First-principles data

K2ZnO2 [No. 139] / OFR2 / theoretical direct gap E_g,dir 2.149 eV
ScGaAu2O6 [P2/m] / PBEsol (remark: doubtful) / electron effective mass m* 0.46 m_e
MgSi [P21/m] / r²SCAN / enthalpy of formation -0.02 eV/atom
CaYIrRh3 [R3m], +2.4% shear strain between [0001] and [1-100] / r²SCAN / average distance from each atom to its closest neighbor 2.784 Å / distance from iridium to the closest atom in its first coordination shell 2.618 Å / longest Ir bond length in the first coordination shell 2.664 Å
Zr5C2N3 [P-6m2], on the lattice of Nb5C2N3 / r²SCAN / DOS within ~0.2 eV of E_F 0.409 states/eV per atom
PdTe5 [No. 10], +5.4% shear strain between [100] and [010] / r²SCAN / average distance from each atom to its closest neighbor 2.779 Å / distance from tellurium to the closest atom in its first coordination shell 2.712 Å / longest Te bond length in the first coordination shell 3.544 Å
SrRu2O6 [No. 162], +2.25% shear strain between [1-100] and [0001] / HSE06 (remark: doubtful: the cell isn't fully relaxed) / theoretical bandgap energy 0.00 eV; vs measured: unstrained SrRu2O6 (P-31m): band gap 0.4 eV (single crystal, 10 K, Ru L3 RIXS)
Sn2GeSi5 [No. 156] / HISS (remark: doubtful) / theoretical direct gap E_g,dir 0.535 eV